rVV10 run on trigonal Au3In [P-3m1, trigonal] (remark: doubtful) finished: density of states within about 0.2 eV of the Fermi level = 0.303 states/eV per atom
vdW-DF-C09 run on Tl2PbSnIBr5 [Pmmm] (remark: doubtful: it includes the strain energy of another functional's geometry) finished: formation energy = -1.0 eV per atom
DFT (PBEsol) run on rhombohedral LiBrF6 [R-3, rhombohedral] (remark: without LO-TO splitting) finished: highest zone-center phonon = 567 cm⁻¹
DFT (PBEsol) run on rutile (titanium dioxide), +1.5% shear strain between [001] and [100] finished: theoretical smallest direct gap = 1.828 eV; vs experiment: unstrained TiO2 (rutile, P42/mnm): smallest direct gap 3.2 eV
DFT (PBEsol) run on B2 RuAl [Pm-3m], +3% biaxial strain in the (001) plane finished: volume = 14 Å³ per atom; vs experiment: unstrained RuAl (Pm-3m): volume 13.39 Å³/atom (diffraction)
HSE06@PBE run on monoclinic Zn3S2Se [Cc, monoclinic], -1.6% uniaxial strain along [100] finished: theoretical smallest direct gap = 3.188 eV
DFT (PBEsol) run on rhombohedral GaAlO3 [R3c, rhombohedral], at 5 GPa finished: hole mass (harmonic mean over directions) = 1.465 m_e
HSE06 hybrid DFT run on monoclinic manganese(II) bromide (MnBr2) [C2/m, monoclinic] finished: magnetic moment = 0.0 μB per atom
HSE06+D3(BJ) run on monoclinic TaNbO5 [Pm, monoclinic] finished: theoretical band gap = 3.2 eV
r2SCAN meta-GGA run on cubic tungsten triselenide (WSe3) [Pm-3m, cubic] finished: volume = 30 Å³ per atom
DFT (PBE) run on orthorhombic FeCoB2 [Amm2, orthorhombic], +3% shear strain between [001] and [100] finished: density of states within about 0.2 eV of the Fermi level = 0.625 states/eV per atom, mean Fermi velocity = 2.076 10⁵ m/s, spin polarisation near the Fermi level = -31.26 %, largest spin moment on one atom = 0.993 μB, energy relative to the unstrained cell = 4.135 meV/atom, shear stress = 5.639 GPa
DFT (PBEsol) run on GaIn3Sb4 [Amm2], +2.4% uniaxial strain along [010] finished: energy relative to the unstrained cell = 3.470 meV/atom, uniaxial stress, positive in tension = 1.402 GPa
PBEsol+D3(BJ) run on trigonal InAlAs2 [P3m1, trigonal] finished: bulk modulus = 68 GPa
PET-OMat-S+D3(BJ) (machine-learned potential) run on tetragonal KCuH3 [I4/mcm, tetragonal], +1.2% uniaxial strain along [110] finished: energy relative to the unstrained cell = 0.131 meV/atom, uniaxial stress, positive in tension = 0.296 GPa
PET-OMat-S (machine-learned potential) run on trigonal PtIrAl [P3m1, trigonal] finished: formation energy = -0.6 eV per atom
r2SCAN meta-GGA run on rhombohedral ZrRuN2 [R-3m, rhombohedral], +2.4% shear strain between [0001] and [1-100] (remark: without LO-TO splitting) finished: highest zone-center phonon = 620 cm⁻¹
rigid-ion Morse (force field) run on rhombohedral zinc metasilicate (ZnSiO3) [R32, rhombohedral], +1.5% uniaxial strain along [11-20] finished: energy relative to the unstrained cell = 1.331 meV/atom, uniaxial stress, positive in tension = 3.071 GPa
r2SCAN meta-GGA run on AgSbSe2 [P4/mmm] finished: volume = 24 Å³ per atom
HSE06@PBE run on orthorhombic Ga2AsCl [Pmn2_1, orthorhombic], +1% biaxial strain in the (001) plane finished: theoretical smallest direct gap = 1.521 eV
MACE-MPA-0 (machine-learned potential) run on rhombohedral NiCo3Si4 [R3, rhombohedral] finished: formation energy = -0.6 eV per atom
DFT-LDA run on rhombohedral Al6TeO12 [R-3, rhombohedral] finished: electron effective mass = 0.57 electron masses
PW91 run on AuInSi [I4mm] finished: density of states within about 0.2 eV of the Fermi level = 0.470 states/eV per atom, mean Fermi velocity = 9.152 10⁵ m/s
PET-OMat-S (machine-learned potential) run on orthorhombic LiInHf2O6 [Pmm2, orthorhombic], at 6 GPa finished: volume = 14 Å³ per atom
r2SCAN meta-GGA run on tetragonal SnSi2 [I4_1/amd, tetragonal] finished: lattice constant a = 4.967 Å, lattice constant c = 9.692 Å, density = 4.858 g/cm³, mean distance to the nearest neighbour = 2.529 Å, shortest distance from Sn to another atom = 2.766 Å